Calculated properties

Na$_2$Cu$_5$Si$_4$O$_{14}$ (space group P-1, no. 2) by r2SCANh -> E$_g$ (r2SCANh) 3.18 eV, r²SCANh direct–fundamental gap difference 0.03 eV
CuFeO$_3$ (copper iron oxide) (space group R-3, no. 148) by r2SCANh -> E$_g$ (r2SCANh) 1.41 eV, r²SCANh direct–fundamental gap difference 0.06 eV
FeMo3S4 (space group P-1) by r2SCANh -> E$_g$ (r2SCANh) 1.00 eV, r²SCANh direct–fundamental gap difference 0.08 eV
MnNb$_2$O$_6$ (manganese niobium oxide) (space group Pbcn, no. 60) by r2SCANh -> E$_g$ (r2SCANh) 3.04 eV, r²SCANh direct–fundamental gap difference 0.03 eV
Fe$_2$O(PO$_4$) (space group C2/c, no. 15) by r2SCANh -> E$_g$ (r2SCANh) 0.35 eV, r²SCANh direct–fundamental gap difference 0.18 eV
spinel CoCr2O4 (space group Fd-3m) by r2SCANh -> E$_g$ (r2SCANh) 3.16 eV, r²SCANh direct–fundamental gap difference 0.02 eV [measured: band gap 2.5 eV (single crystal, 10 K, optical conductivity onset from reflectivity)]
CuCr$_2$O$_4$ (copper chromium oxide) (space group I4$_1$/amd, no. 141) by r2SCANh -> E$_g$ (r2SCANh) 1.31 eV, r²SCANh direct–fundamental gap difference 0.14 eV
FeTiO3 (space group Cc) by r2SCANh -> E$_g$ (r2SCANh) 1.57 eV, r²SCANh direct–fundamental gap difference 0.11 eV
AlVO$_3$ (aluminum vanadium oxide) (space group R-3, no. 148) by r2SCANh -> E$_g$ (r2SCANh) 2.11 eV, r²SCANh direct–fundamental gap difference 0.07 eV
Ba$_2$CoGe$_2$O$_7$ (space group C2/c, no. 15) by r2SCANh -> E$_g$ (r2SCANh) 3.05 eV, r²SCANh direct–fundamental gap difference 0.03 eV
orthorhombic Cr$_2$Mo$_3$O$_{12}$ by r2SCANh -> E$_g$ (r2SCANh) 3.73 eV, r²SCANh direct–fundamental gap difference 0.03 eV
rhombohedral BiFeO$_3$ (space group R3c, no. 161) by r2SCANh -> E$_g$ (r2SCANh) 3.08 eV, r²SCANh direct–fundamental gap difference 0.12 eV